Simulation summary

* In3GaTe4 (Pm), sheet, 1 ML: r²SCAN+D3(BJ) average electron effective mass 0.21 m0
* magnesium metagermanate (C2/m), In on the Ge site (In_Ge), 25% In substitution: PBEsol calculated largest gap near EF 2.413 eV, calculated energy gap between occupied and unoccupied states 0.000 eV [measured: undoped MgGeO3 (Pbca): optical gap 5.68 eV (polycrystal, 295 K, diffuse reflectance)]
* ZrMoN2 (P-6m2): PBE elastic stiffness c13 209.0 GPa, elastic stiffness c33 404.8 GPa, elastic stiffness c44 131.9 GPa
* β-lithium orthophosphate (Pmn21): LAK (remark: doubtful: it includes the strain energy of another functional's geometry) enthalpy of formation -2.68 eV atom⁻¹ [measured: formation enthalpy -2096 kJ/mol, or -2.715 eV/atom (powder, 298.15 K, evaluated thermochemical data)]
* 1T-titanium(IV) selenide, sheet, N = 2 layers: r²SCAN+rVV10 workfunction 5.50 eV
* CoCu (C2/m), (100)-oriented surface, 12.1 Å thick layer: EAM (force field) surface formation energy 1.71 J/m²
* zabuyelite (dilithium carbonate) (C2/c), (001)-oriented surface, 11.5 Å thick layer: PBE mean nearest-neighbour distance 1.497 Å, slab thickness between the outermost nuclei 9.112 Å, smallest interatomic separation 1.287 Å
* scandium orthoaluminate (R32): PBEsol cell volume per atom 10.1 Å^3/atom [measured: ScAlO3 (Pnma): volume 9.30 Å³/atom (293 K, diffraction)]
* PtSe2, Sb substituting for Se in a sheet, 12.5% Sb: PBE D(E) averaged from about 0.4 eV below to about 0.4 eV above EF 0.410 states/eV per atom
* Ga3AsSb2 (Imm2), (010) surface, 19.0 Å film: r²SCAN+D4 ionization energy 4.74 eV
* zinc-blende GaAs (F-43m), (110) surface, 22.0 Å film: LDA ionization energy 5.08 eV [measured: ionisation energy 5.56 eV ((110) face)]
* Hg4TeSe3 (P-43m): rSCAN (remark: doubtful: it includes the strain energy of another functional's geometry) enthalpy of formation -0.27 eV atom⁻¹
* GaAlBi2 (P3m1): PBEsol B0 43 GPa
* cubic SrTiO3 (Pm-3m), neutral Sr vacancy, 35-atom cell: PBE calculated largest gap near EF 1.801 eV, calculated energy gap between occupied and unoccupied states 0.000 eV [measured: undoped SrTiO3 (Pm-3m): band gap 3.2 eV (bulk)]
* CaCdZn (Ima2): PBE cell length a 4.784 Å, b 8.013 Å, c 7.552 Å
* Ti3Nb2N5 (I4/mmm), (110)-oriented surface, 6.4 Å thick layer: PET-OMAD-S (machine-learned potential) surface formation energy 1.19 J/m²
* Zr6NiTe2 (P-62m): PBE D(E) averaged from about 0.4 eV below to about 0.4 eV above EF 0.747 states/eV per atom
* Si2GeSn (P3m1), (11-20) surface, 8.1 Å film, hydrogen-capped: PBEsol CBM depth below vacuum 3.36 eV
* titanium monosulphide (P-6m2), (11-20)-oriented surface, 6.5 Å thick layer: PBE mean nearest-neighbour distance 2.411 Å, slab thickness between the outermost nuclei 5.301 Å, smallest interatomic separation 2.385 Å
* TiV3Al2C2 (P3m1), neutral Al antisite on the Ti site (Al_Ti), 32-atom host supercell, chemical potentials taken from the elemental phases: optB88-vdW (remark: doubtful: it includes the strain energy of another functional's geometry) formation enthalpy 1.60 eV
* InGaAs2 (Cm), (010)-oriented surface, 8.4 Å thick layer: PBE surface formation energy 0.47 J/m²
* Bi2Sb2SeTeS4, sheet: PBE0@PBE calculated electronic band gap 1.81 eV
* Ta5NbN6 (P-62m): PBEsol cell length a 5.178 Å, c 5.785 Å, volumetric mass density 13.37 g/cm3, mean nearest-neighbour distance 2.077 Å, smallest interatomic separation 2.036 Å
* Sc4HfZrO10 (Amm2): r2SCAN (remark: doubtful) average electron effective mass 2.30 m0